cubic ordered Ba0.25Sr0.75O (space group Pm-3m) (ε_biax = +1% in the (001) plane) was studied in HSE06 hybrid DFT, where its volume equals 18.5 Å³/atom. Within DFT (PBEsol), hexagonal Zr2AlO (space group P6_3/mmc) is found to have an elastic constant C33 of 235.0 GPa, an elastic constant C44 of 100.2 GPa, a Poisson's ratio (Hill average) of 0.276, a longitudinal speed of sound in a polycrystal of 6.532 km/s, a transverse speed of sound in a polycrystal of 3.635 km/s and an elastic Debye temperature of 481.1 K. orthorhombic LiSi2P3 (space group Imm2) (+0.75% shear, axes [001] and [100]) was studied in SevenNet-l3i5 (machine-learned potential) (remark: without LO-TO splitting), where its highest zone-center phonon frequency equals 490 cm-1. Cd2SbAsS4Br2 (space group Cm) was studied in DFT (PBEsol), where its formation energy equals -0.53 eV/atom. Within r2SCAN meta-GGA, tetragonal Rb3K2AgO2Te (space group P-4m2) (remark: doubtful) is found to have a mean electron effective mass of 0.64 m_e. Within DFT-LDA, trigonal ZrSnPtS6 (space group P3m1) is found to have a hole mass (harmonic mean over directions) of 1.298 m_e. Pt5Ni (space group Amm2) was studied in r2SCAN meta-GGA, where its net magnetic moment equals 0.49 μB/atom. trigonal ZrWN (space group P31m) was studied in DFT (PBEsol), where its bulk modulus equals 267 GPa. cubic AlN (space group Fm-3m) (ε_biax = -2.4% in the (001) plane) was studied in HSE06 hybrid DFT, where its theoretical smallest direct gap equals 7.474 eV. When AlN (F-43m) is measured, the smallest direct gap is 5.93 eV (film, spectroscopic ellipsometry). Within DFT (PBEsol), Mg3BN3 (space group P63/mmc) (-1.5% uniaxial strain along [1-100]) (remark: doubtful) is found to have a static dielectric constant of 9.2. Within DD-PBE0, InAlBP3 (space group Cm) is found to have a theoretical smallest direct gap of 1.202 eV. Within DFT (PBEsol), A15 Ta3Au (space group Pm-3n) is found to have a theoretical band gap of 0.00 eV. In the lab, it shows a band gap of 0 eV (A15, a metal, no gap). monoclinic ZrTiSn2S2Se6 (space group Cm) was studied in rVV10 (remark: doubtful: the cell and its end members may not have kept one structure), where its energy of mixing from TiSnSSe3 and ZrSnSSe3 in the P3m1 structure equals 2.210 meV/atom. Within MACE-MPA-0 (machine-learned potential), cubic Pb6SiO8 (space group F-43m) (remark: without LO-TO splitting) is found to have a highest zone-center phonon frequency of 790 cm-1. Within r2SCAN+rVV10, trigonal AlSnTe3 (space group P-31m) (ε_biax = -2% in the (0001) plane) is found to have a lowest optical phonon at the zone centre (negative if imaginary) of 29.05 cm⁻¹. Within PET-MAD-S 1.6 (machine-learned potential), orthorhombic K2Li4PSb (space group Pmm2) is found to have a volume of 24.2 Å³/atom. trigonal Cu2GeSe3 (space group P31m) was studied in HSE12s, where its theoretical band gap equals 0.00 eV. When Cu2GeSe3 (Imm2) is measured, the band gap is 0.78 eV (direct). monoclinic Hg2SbPO4I2 (space group Pm) was studied in r2SCAN+rVV10, where its theoretical band gap equals 1.61 eV. Within DFT (PBEsol), cubic K2SiCl6 (space group Fm-3m) is found to have a bulk modulus of 16 GPa. LaPdZnGe2 (space group I-4m2) (+2% biaxial strain in the (110) plane) was studied in r2SCAN meta-GGA, where its lattice constant a equals 4.273 Å, its lattice constant c equals 10.84 Å, its density equals 7.657 g/cm³, its mean distance to the nearest neighbour equals 2.701 Å, its shortest distance from La to its first shell of neighbours equals 3.231 Å and its longest distance from La to its first shell of neighbours equals 3.451 Å. Within DD-PBE0, tetragonal Li2YGaTe4 (space group I-4) is found to have a theoretical smallest direct gap of 2.752 eV. tetragonal ordered Mg0.5Cd0.5Te (space group P-4m2) (ε_biax = +2.4% in the (001) plane) was studied in r2SCANh, where its volume equals 34.7 Å³/atom. Within mTASK, rhombohedral Al4PAs2Sb (space group R3m) (6 GPa) is found to have a theoretical smallest direct gap of 2.385 eV. tetragonal BaZn3 (space group P4/mmm) was studied in r2SCAN meta-GGA, where its volume equals 22.5 Å³/atom. tetragonal GaB2N2P (space group I-4m2) (-1.5% equibiaxial strain in (110), other strain components zero) was studied in DFT (PBEsol), where its theoretical smallest direct gap equals 0.759 eV. Within MACE-MPA-0 (machine-learned potential), KRbS (space group P63/mmc) is found to have a volume of 32.4 Å³/atom. Within DFT (PBEsol), triclinic CsKBi2O5 (space group P1) is found to have a mean distance from K to its 6 nearest neighbours of 2.951 Å. Within r2SCAN+D3(BJ), monoclinic SrGaTaSe5 (space group C2/c) is found to have a formation energy of -1.09 eV/atom. Within DFT-LDA, PtSi2 (space group Pnnm) is found to have a density of states within about 0.4 eV of the Fermi level of 0.325 states/eV per atom. tetragonal Nb3Pd2 (space group I4/mmm) (ε_biax = +3% in the (001) plane) was studied in HSEsol, where its volume equals 16.6 Å³/atom. Within HSE06 hybrid DFT, Nb2CSb (space group P63/mmc) (on the lattice of Hf2CSb) is found to have a lowest optical phonon at the zone centre (negative if imaginary) of 43.75 cm⁻¹. trigonal HfVW (space group P3m1) was studied in MACE-MPA-0 (machine-learned potential), where its lowest optical phonon at the zone centre (negative if imaginary) equals 112.4 cm⁻¹.